Computed values

## trigonal HfTi2Te6 in P-31m, No. 162, -1.2% biaxial strain in the (0001) plane
r²SCAN+D3(BJ) results
E(ε) − E(0): 2.894 meV/atom
average in-plane stress (tensile positive): -1.200 GPa

## tetragonal Cu4STe3 in P4mm, No. 99
vdW-DF-cx results
remark: doubtful: it includes the strain energy of another functional's geometry
formation enthalpy: 0.03 eV/atom

## orthorhombic CrSi2 in Fddd, No. 70
TASK results
absorption edge at α = 10 μm⁻¹: 1.127 eV
reflectivity at 589 nm: 51.15 %
n at 589 nm: 4.870
k (589 nm): 2.328
n at 193 nm: 2.970
k (193 nm): 3.300
measured: CrSi2 (P6222): refractive index 2.458 (at 400 nm, polycrystalline film)

## LaAgO3 in Ama2
HSE results
calculated lowest direct bandgap: 2.749 eV

## monoclinic CaCoS2O8 in C2/m, No. 12, +1% uniaxial strain along [100]
GGA-PBEsol results
highest spin magnetic moment among all atomic sites: 2.610 Bohr magnetons
E(ε) − E(0): 0.122 meV/atom
uniaxial stress σ (positive in tension): 0.708 GPa

## tetragonal CSe2 in P4_2/mnm, No. 136, at 6 GPa
LDA results
average volume per atom: 20.1 Å^3/atom

## monoclinic In2Ga3P4As in Cm, No. 8, +2% uniaxial strain along [100]
r²SCAN results
E(ε) − E(0): 3.638 meV/atom
uniaxial stress σ (positive in tension): 2.610 GPa

## orthorhombic ZrAl2N in Cmmm, No. 65, on the lattice of ZrTi2N
GGA-PBEsol results
bulk modulus K: 109 GPa

## tetragonal BaSr2AlO4F in I4/mcm, No. 140, -1.6% biaxial strain in the (110) plane
SevenNet-l3i5 (machine-learned potential) results
average volume per atom: 15.0 Å^3/atom

## monoclinic Na2ScCrO4 in P2/m, No. 10
r²SCAN results
average electron effective mass: 1.03 mₑ

## NaPb4Ta3O12 in Im-3m
MACE-MPA-0 (machine-learned potential) results
remark: without LO-TO splitting
highest phonon wavenumber at q = 0 (without LO–TO splitting): 794 cm^-1

## A15 Ta3Au, -2.4% uniaxial strain along [110]
GGA-PBEsol results
average volume per atom: 17.3 Å^3/atom
measured: unstrained Ta3Au (Pm-3n): volume 17.78 Å³/atom (diffraction)

## trigonal Sc2CI2 in P-3m1, No. 164
rev-vdW-DF2 results
average volume per atom: 22.9 Å^3/atom

## hexagonal Ti6FeGa2 in P-62m, No. 189
MACE-MPA-0 (machine-learned potential) results
formation enthalpy: -0.34 eV/atom

## trigonal Ba3SrTa2O9 in P-3m1, No. 164
HSEsol results
calculated lowest direct bandgap: 4.982 eV

## monoclinic ZrTi2PtSi4 in Pm, No. 6, +1.6% biaxial strain in the (001) plane, other dimensions held
AM05 results
density of states N(E) averaged over approximately EF ± 0.2 eV: 0.531 states/eV per atom